Formula  Symmetry  System  observed  Functional  Remark  Result
C16 Zr2Ni  I4/mcm  -  volume = 18.47 Å³/atom (diffraction)  DFT-LDA  -  volume 17.2 Å³ per atom
CoNiSi2  Pmm2, #25  +4.5% shear strain between [001] and [010]  -  DFT-LDA  -  density of states within about 0.2 eV of the Fermi level 0.489 states/eV per atom; mean Fermi velocity 3.186 10⁵ m/s; largest spin moment on one atom 0.000 μB; energy relative to the unstrained cell 10.86 meV/atom; shear stress 7.109 GPa
ordered SrHf0.5Zr0.5O3  Pmm2, #25  -  -  LAK  doubtful  hole mass (harmonic mean over directions) 1.298 m_e
Y2ZnO4  R3m, #160  -4.5% biaxial strain in the (11-20) plane, other dimensions held  -  GGA-PBE  -  energy relative to the unstrained cell 50.75 meV/atom; mean in-plane stress, positive in tension -13.19 GPa
Al3B3N5As  Amm2, #38  -  -  PET-OMAD-S (machine-learned potential)  without LO-TO splitting  highest zone-center phonon 1345 cm⁻¹
vanadium(IV) sulfide  -  2D sheet  -  GGA-PBEsol  -  spin polarisation near the Fermi level -0.24 %
Co2PBr  P-6m2, #187  -  -  MACE-MPA-0 (machine-learned potential)  doubtful: it includes the strain energy of another functional's geometry  formation energy 0.13 eV per atom
RbKMnF4  I4mm, #107  +3% biaxial strain in the (100) plane, other dimensions held  -  GGA-PBE  -  magnetic moment 0.71 μB per atom
Fe4Co3Pt  P4/mmm, #123  -  -  GGA-PBE  -  volume 12.2 Å³ per atom
RuMn3Te8  R-3, #148  -  -  GGA-PBEsol  -  volume 21.2 Å³ per atom
SnZn3Hf4O12  Im-3, #204  -  -  GGA-PBEsol  -  density 8.616 g/cm³; mean distance to the nearest neighbour 2.079 Å; lattice constant a 7.778 Å; mean distance from the Hf site to its 6 nearest neighbours 2.074 Å
titanium(IV) oxide  Fd-3m, #227  -2.4% uniaxial strain along [001], other dimensions held  unstrained TiO2 (anatase, I41/amd): smallest direct gap = 3.5 eV  HSE  -  calculated smallest direct gap 4.850 eV
RuNiAl2  P4/mmm, #123  +1% biaxial strain in the (001) plane  -  GGA-PBEsol  -  density of states within about 0.2 eV of the Fermi level 0.346 states/eV per atom; mean Fermi velocity 5.331 10⁵ m/s; energy relative to the unstrained cell 2.369 meV/atom; mean in-plane stress, positive in tension 3.349 GPa
Ga5AlN6  Cm  +3% biaxial strain in the (100) plane  -  GGA-PBE  -  volume 12.1 Å³ per atom
LuTbFe4  F-43m, #216  -  -  GGA-PBEsol  -  density 10.62 g/cm³; mean distance to the nearest neighbour 2.631 Å; lattice constant a 7.038 Å; mean distance from the Tb site to its 16 nearest neighbours 2.950 Å
aktashite (Cu6Hg3As4S12)  -  +3% uniaxial strain along [0001], other dimensions held  -  GGA-PBEsol  -  mean distance to the nearest neighbour 2.316 Å; shortest distance from Hg to its first shell of neighbours 2.538 Å; longest distance from Hg to its first shell of neighbours 2.580 Å